Crystal	Space group	System	lab value	Functional	Remark	Result
YVO₃	Imma	-	YVO3 (low-temperature perovskite phase (below 75 K), Pnma): ordered moment 1.72 μB (single crystal, for V, neutron diffraction magnetic refinement)	DFT-PBEsol	-	density of states N(E) averaged over approximately E_F ± 0.2 eV 0.536 states/eV per atom; spin polarization near the Fermi level 98.99 %; largest local magnetic moment (spin contribution) 1.716 Bohr magnetons
SRO	I4/mcm	-1.6% biaxial strain in the (100) plane	unstrained SrRuO3 (Pnma): ordered moment 1.4 μB (for Ru, neutron powder diffraction)	DFT-PBE	-	density of states N(E) averaged over approximately E_F ± 0.2 eV 0.480 states/eV per atom; spin polarization near the Fermi level -27.65 %; largest local magnetic moment (spin contribution) 0.944 Bohr magnetons; energy relative to the unstrained structure 5.935 meV atom⁻¹; average in-plane normal stress (+ tensile, − compressive) -4.723 GPa
CoB	Pnma	-	-	AM05	doubtful	density of states N(E) averaged over approximately E_F ± 0.2 eV 0.170 states/eV per atom
CoIr₂NiSi₄	Pm	-1.5% biaxial strain in the (001) plane	-	DFT-PBE	-	density of states N(E) averaged over approximately E_F ± 0.2 eV 0.301 states/eV per atom; energy relative to the unstrained structure 6.665 meV atom⁻¹; average in-plane normal stress (+ tensile, − compressive) -5.134 GPa
HfTaMoSi₆	P2	+1.2% biaxial strain in the (100) plane	-	DFT-PBEsol	-	density of states N(E) averaged over approximately E_F ± 0.2 eV 0.298 states/eV per atom; energy relative to the unstrained structure 5.778 meV atom⁻¹; average in-plane normal stress (+ tensile, − compressive) 5.239 GPa
RhPtAl₂	P4/mmm	-2.25% biaxial strain in the (001) plane, other dimensions held	-	PW91	-	density of states N(E) averaged over approximately E_F ± 0.2 eV 0.454 states/eV per atom; avg. Fermi velocity v_F 5.276 10⁵ m/s; energy relative to the unstrained structure 20.18 meV atom⁻¹; average in-plane normal stress (+ tensile, − compressive) -10.44 GPa
HfCoCuAl	Pmm2	on the lattice of TiCoCuAl	-	DFT (LDA)	-	density of states N(E) averaged over approximately E_F ± 0.2 eV 0.585 states/eV per atom; avg. Fermi velocity v_F 4.204 10⁵ m/s
Ni₂Ga₃	P-3m1	-	-	DFT-PBEsol	-	density of states N(E) averaged over approximately E_F ± 0.2 eV 0.283 states/eV per atom
BaSc₂SnO₆	P4/mmm	on the lattice of BaAl2SnO6	-	DFT-PBEsol	-	density of states N(E) averaged over approximately E_F ± 0.2 eV 0.308 states/eV per atom
PtPdSi₂	Pmn2₁	+1.5% uniaxial strain along [010]	-	DFT-r2SCAN	-	density of states N(E) averaged over approximately E_F ± 0.2 eV 0.229 states/eV per atom; energy relative to the unstrained structure 1.923 meV atom⁻¹; uniaxial stress (+ tensile, − compressive) 2.659 GPa
ZrTiGeSi₃	C2	-	-	DFT-PBE	-	density of states N(E) averaged over approximately E_F ± 0.2 eV 0.361 states/eV per atom
Ni₃Pd	Cmmm	-	-	WC	doubtful: the average over energy may be far from the value at the Fermi level itself, and can even change the other way	density of states N(E) averaged over approximately E_F ± 0.2 eV 1.478 states/eV per atom
B2 WMo	-	-3% uniaxial strain along [111]	-	DFT-r2SCAN	-	density of states N(E) averaged over approximately E_F ± 0.2 eV 0.477 states/eV per atom; energy relative to the unstrained structure 17.39 meV atom⁻¹; uniaxial stress (+ tensile, − compressive) -12.14 GPa
NbRuCoAl	P4mm	-	-	DFT-r2SCAN	-	density of states N(E) averaged over approximately E_F ± 0.2 eV 0.667 states/eV per atom; avg. Fermi velocity v_F 3.052 10⁵ m/s
Cd₂BiCl	R3m	-	-	PBE+D3(BJ)	-	density of states N(E) averaged over approximately E_F ± 0.2 eV 0.199 states/eV per atom; avg. Fermi velocity v_F 3.751 10⁵ m/s; C11 34.65 GPa; C12 47.23 GPa; C13 11.62 GPa; C33 14.89 GPa
CoRuAl	F-43m	on the lattice of CoCuAl	-	DFT-PBEsol	-	density of states N(E) averaged over approximately E_F ± 0.2 eV 0.722 states/eV per atom; avg. Fermi velocity v_F 2.231 10⁵ m/s; spin polarization near the Fermi level 21.21 %; largest local magnetic moment (spin contribution) 1.416 Bohr magnetons; direction-averaged Drude plasma frequency 2.882 eV; ρ_0λ averaged over transport directions 22.08 10⁻¹⁶ Ω m²
In5NSb4	R3m	-	-	PW91	-	density of states N(E) averaged over approximately E_F ± 0.2 eV 0.186 states/eV per atom
CdCuO₂	P4/mmm	-	-	DFT (LDA)	doubtful	density of states N(E) averaged over approximately E_F ± 0.2 eV 0.199 states/eV per atom
KCdI₃	Pm-3m	at 4 GPa	-	WC	-	density of states N(E) averaged over approximately E_F ± 0.2 eV 0.267 states/eV per atom
NbCrSe₂	P-6m2	+1% biaxial strain in the (10-10) plane	-	DFT-PBEsol	not the ground state	density of states N(E) averaged over approximately E_F ± 0.2 eV 0.410 states/eV per atom; avg. Fermi velocity v_F 3.338 10⁵ m/s; spin polarization near the Fermi level 37.61 %; largest local magnetic moment (spin contribution) 3.463 Bohr magnetons; energy relative to the unstrained structure 2.823 meV atom⁻¹; average in-plane normal stress (+ tensile, − compressive) 2.268 GPa
NiAl7	P-6m2	+0.75% biaxial strain in the (0001) plane	-	SCAN	-	density of states N(E) averaged over approximately E_F ± 0.2 eV 0.382 states/eV per atom
lutetium nickel borocarbide	I4/mmm	-0.75% uniaxial strain along [110]	-	DFT-PBEsol	-	density of states N(E) averaged over approximately E_F ± 0.2 eV 0.482 states/eV per atom; energy relative to the unstrained structure 0.580 meV atom⁻¹; uniaxial stress (+ tensile, − compressive) -2.551 GPa
Ge₂Ga₂Te₅	P-3m1	-1.2% biaxial strain in the (0001) plane	-	DFT (LDA)	doubtful	density of states N(E) averaged over approximately E_F ± 0.2 eV 0.380 states/eV per atom; energy relative to the unstrained structure 2.272 meV atom⁻¹
CoNiAl₂	P4/mmm	at 4 GPa	-	DFT-r2SCAN	-	density of states N(E) averaged over approximately E_F ± 0.2 eV 0.509 states/eV per atom; avg. Fermi velocity v_F 4.046 10⁵ m/s
Ni₂Al	P-3m1	-	-	r2SCAN+rVV10	-	density of states N(E) averaged over approximately E_F ± 0.2 eV 0.558 states/eV per atom
zinc germanium arsenide	P-4m2	-	-	DFT-PBE	doubtful	density of states N(E) averaged over approximately E_F ± 0.2 eV 0.068 states/eV per atom
Hf₂P	P-62m	-3% biaxial strain in the (0001) plane	-	MS2	doubtful	density of states N(E) averaged over approximately E_F ± 0.2 eV 0.447 states/eV per atom
TiSi	Cmmm	-2.4% uniaxial strain along [001]	-	DFT-PBE	-	density of states N(E) averaged over approximately E_F ± 0.2 eV 0.617 states/eV per atom; uniaxial stress (+ tensile, − compressive) -4.278 GPa
WMo₂C₃	P-6m2	+2% uniaxial strain along [1-100], other dimensions held	-	DFT-PBEsol	-	density of states N(E) averaged over approximately E_F ± 0.2 eV 0.203 states/eV per atom; energy relative to the unstrained structure 7.848 meV atom⁻¹; uniaxial stress (+ tensile, − compressive) 13.04 GPa
HfZrNbN₃	P3m1	+4.5% uniaxial strain along [0001]	-	DFT-r2SCAN	-	density of states N(E) averaged over approximately E_F ± 0.2 eV 0.334 states/eV per atom
tin	Imma	-4.5% biaxial strain in the (001) plane	-	DFT-PBEsol	-	density of states N(E) averaged over approximately E_F ± 0.2 eV 0.423 states/eV per atom; avg. Fermi velocity v_F 12.91 10⁵ m/s; average in-plane normal stress (+ tensile, − compressive) -5.524 GPa
LaTi₂SbO₆	Cm	at 4 GPa	-	SCAN	-	density of states N(E) averaged over approximately E_F ± 0.2 eV 0.113 states/eV per atom